Relaxed structures from a DFT study of CdTe (F-43m) with Na on 3.12% of the Cd sites (4.5×10²⁰ cm⁻³); periodic array of neutral dopants, at the undoped r2SCAN+rVV10 lattice

They can include metastable forms, forms that only their symmetry keeps from distorting, and reference structures, such as a clean host or a free molecule. Many lattices were held, and may come from another functional.

A doped cell (31 Cd, 1 Na and 32 Te atoms), relaxed in r2SCAN on the undoped crystal's lattice:
64
Lattice="13.0339 0 0 0 13.0339 0 0 0 13.0339" pbc="T T T"
Cd 6.518 0 0.003
Cd 3.261 3.262 0.026
Cd 6.514 6.511 0.003
Cd 13.032 6.516 0.003
Cd 9.764 9.765 0.022
Na 13.006 13.003 0.029
Te 8.153 1.629 1.633
Te 4.9 4.899 1.64
Te 11.405 4.881 1.634
Te 8.127 8.127 1.638
Te 1.632 8.151 1.63
Te 4.881 11.403 1.631
Te 1.68 1.682 1.68
Te 11.324 11.325 1.711
Cd 3.261 0.03 3.259
Cd 0.033 3.262 3.265
Cd 6.52 3.252 3.255
Cd 3.253 6.52 3.256
Cd 9.78 6.513 3.255
Cd 6.513 9.78 3.254
Cd 13.011 9.764 3.269
Cd 9.765 13.009 3.276
Te 4.901 1.636 4.903
Te 11.406 1.632 4.884
Te 1.638 4.903 4.907
Te 8.145 4.888 4.888
Te 4.888 8.146 4.888
Te 11.396 8.127 4.908
Te 1.63 11.405 4.881
Te 8.125 11.395 4.911
Cd 0 0 6.519
Cd 6.511 0 6.522
Cd 3.254 3.252 6.523
Cd 9.778 3.255 6.513
Cd 6.516 6.516 6.518
Cd 13.031 6.514 6.522
Cd 3.252 9.779 6.512
Cd 9.779 9.779 6.522
Te 8.128 1.638 8.131
Te 4.887 4.887 8.148
Te 11.395 4.9 8.135
Te 1.636 8.131 8.131
Te 8.146 8.144 8.147
Te 4.899 11.394 8.134
Te 1.631 1.627 8.155
Te 11.402 11.405 8.154
Cd 9.771 0.034 9.772
Cd 6.512 3.254 9.782
Cd 13.007 3.26 9.774
Cd 3.253 6.513 9.78
Cd 9.779 6.519 9.783
Cd 0.028 9.773 9.771
Cd 6.522 9.78 9.781
Cd 3.261 13.003 9.777
Te 4.882 1.628 11.406
Te 11.353 1.681 11.354
Te 1.629 4.883 11.404
Te 8.131 4.9 11.401
Te 4.905 8.128 11.397
Te 11.405 8.151 11.404
Te 1.682 11.348 11.355
Te 8.152 11.406 11.403
Cd 9.774 3.261 13.009
Cd 3.266 9.768 13.005
